Calculated properties

GeO2 [Pa-3]; r2SCAN meta-GGA; static dielectric constant κ: 17.8; vs experiment: GeO2 (P42/mnm): static permittivity 14.5 (single crystal, in the basal plane, infrared reflectance)
Be2Al2S5 [P1]; r2SCAN meta-GGA; static dielectric constant κ: 7.4
beta-boron oxide; r²SCAN+rVV10; static dielectric constant κ: 6.2; vs experiment: B2O3 (amorphous): static permittivity 3.2 (trace sodium oxide impurity)
sodium tetrafluoroberyllate [P21/c]; r2SCAN meta-GGA; static dielectric constant κ: 6.1
LiAsTe2 [Cc]; r²SCAN+rVV10; static dielectric constant κ: 25.2
Rb2W4O13 [P6]; r2SCAN meta-GGA; static dielectric constant κ: 28.1
KCu2NbSe4 [Ama2]; r²SCAN+rVV10; static dielectric constant κ: 10.3
Pb2SeBr2 [P-3m1]; r²SCAN+rVV10; static dielectric constant κ: 36.2
low-cristobalite gallium phosphate; r2SCAN meta-GGA; static dielectric constant κ: 4.7; vs experiment: GaPO4 (P3121): static permittivity 6.6 (along c, constant stress)
LuSI [Pmmn]; r²SCAN+D4; static dielectric constant κ: 8.8
Rb2TeBr4 [P4/mmm]; r²SCAN+rVV10; static dielectric constant κ: 6.7
Na5CuO2Te [P4/mmm]; r2SCAN meta-GGA; static dielectric constant κ: 7.0